formula & symmetry & case & theory & remark & result & measured \\
\hline
WMo$_2$AlN$_4$ & Cm & (010) slab, 6.2 Å thick film & PET-OMat-S (machine-learned potential) & - & surface energy σ 1.21 J/m² & - \\
Pb$_4$SnS$_2$Te$_3$ & R-3m & (11-20) slab, 8.8 Å thick film & DFT-r2SCAN & - & surface energy σ 0.20 J/m² & - \\
B1 CdTe & - & (110) slab, 8.6 Å thick film & MACE-MPA-0 (machine-learned potential) & - & surface energy σ 0.21 J/m² & - \\
Ta$_2$W$_3$Mo & Cmm2 & - & DFT-PBEsol & - & E$_{form}$ -0.04 eV per atom & - \\
SnGeSiN$_4$ & P2$_1$/m & - & DFT-HSE06 & - & theoretical largest E$_g$ near the Fermi energy 3.379 eV; theoretical electronic gap between occupied and empty levels 3.379 eV & - \\
zinc-blende AlP & - & neutral vacancy on the P sublattice (V$_{\mathrm{P}}$), supercell size: 54 atoms & r2SCAN+D3(BJ) & - & theoretical electronic gap between occupied and empty levels 0.000 eV & - \\
chalcopyrite CuGaSe$_2$ & I-42d & (110) slab, 13.8 Å thick film & DFT-r2SCAN & - & EA 4.05 eV & CuGaSe2 (I-42d): electron affinity 4 eV \\
ordered In$_{0.5}$Ga$_{0.5}$AlO$_{3}$ & Cm & - & revPBE & - & average volume per atom 11.4 Å³/atom & - \\
Pb$_2$SnSe$_3$ & I4/mmm & (100) slab, 4.3 Å thick film & DFT-HSE06 & - & EA 3.17 eV & - \\
Sc3In2N5 & C2/m & neutral In-on-Sc antisite (site 2 of 2), 30-atom cell & DFT-PBEsol & - & average outward displacement of the defect's nearest neighbors 0.044 Å; max. displacement of host atoms 0.055 Å & - \\
Mg$_4$Si$_3$GeN$_8$ & P1 & - & PET-OMat-S (machine-learned potential) & - & arithmetic mean of the Voigt and Reuss shear moduli 101.4 GPa; Hill-averaged Young's modulus 251.9 GPa; highest zone-center phonon frequency of the computed cell 900.5 cm-1; mixing energy relative to MgGeN$_2$ and MgSiN$_2$ in the Pna21 structure 4.116 meV per atom; Voigt-Reuss-Hill Poisson ratio ν$_{VRH}$ 0.242; speed of sound (longitudinal, polycrystalline) 9.352 km/s & - \\
Li$_2$TaNbO$_6$ & R3 & Ti substitutional on Ta (Ti$_{\mathrm{Ta}}$), site fraction 1/4 & DFT (LDA) & - & net spin magnetisation per cell 0.999 Bohr magnetons; maximum spin magnetic moment on a single atom 0.133 Bohr magnetons & - \\
Co3NiSi8 & C2/m & neutral Co vacancy (site 2 of 2), 36-atom cell, from the pure elements & DFT-r2SCAN & - & energy of formation 2.50 eV & - \\
In2AlP3 & Imm2 & - & DFT-PBEsol & - & cell parameter a 4.057 Å; length of lattice vector b 12.16 Å; lattice parameter c 5.733 Å; ρ 4.104 g cm⁻³; avg. NN distance r$_{NN}$ 2.424 Å; minimum nearest-neighbour distance 2.361 Å & - \\
2H-WSSe & - & free-standing 2D crystal, layer count 4 & DFT-HSE06 & doubtful: the run may have ended in a false, metastable or unconverged electronic or spin state & theoretical band gap 1.59 eV & WSSe (P3m1): optical gap 1.89 eV (film, 1 layer, 4 K, reflectance contrast and photoluminescence) \\
SrAgSeF & P4/nmm & (100) slab, 4.2 Å thick film & HSE06@PBE & - & theoretical band gap 1.95 eV & - \\
RuIrSi$_2$ & P4/mmm & (110) slab, 19.0 Å thick film & DFT-PBEsol & - & E$_{vac}$ − E$_F$ 4.88 eV & - \\
Nb$_2$CSb MAX phase & - & (11-20) slab, 5.0 Å thick film & PET-OMAD-S (machine-learned potential) & - & surface energy σ 2.00 J/m² & - \\
HfMoN$_2$ & P-6m2 & - & PET-OMat-S (machine-learned potential) & - & arithmetic mean of the Voigt and Reuss shear moduli 181.7 GPa; Hill-averaged Young's modulus 453.0 GPa; elastic stiffness constant C$_{11}$ 521.9 GPa; elastic stiffness constant C$_{12}$ 158.1 GPa; elastic stiffness constant C$_{13}$ 176.4 GPa; elastic stiffness constant C$_{33}$ 628.0 GPa & - \\
ZrRu$_2$ & P6$_3$/mmc & (10-10) slab, 13.3 Å thick film & DFT-r2SCAN & - & E$_{vac}$ − E$_F$ 3.84 eV & - \\
ordered In$_{0.25}$Ga$_{0.25}$Al$_{0.5}$Sb & I$\bar{4}$2m & - & DFT-r2SCAN & - & average volume per atom 30.7 Å³/atom & - \\
monoclinic ReMo$_3$S$_6$Se$_2$ & Cm, no. 8 & neutral vacancy on the molybdenum sublattice (V$_{Mo}$) (site 2 of 3), 24-atom supercell & DFT (LDA) & - & electronic density of states near the Fermi level (within about 0.4 eV) 0.406 states/eV per atom & - \\
GeSiCSn & P3m1 & neutral vacancy on the Sn sublattice (V$_{\mathrm{Sn}}$), relative to the pure elements, supercell of 36 atoms & DFT-PBEsol & doubtful: it includes the strain energy of another functional's geometry & energy of formation 3.33 eV & - \\
chalcopyrite MgSiAs$_2$ & - & (110) slab, 8.4 Å thick film & DFT-r2SCAN & - & theoretical band gap 1.08 eV & bulk MgSiAs2 (I-42d): band gap 1.83 eV \\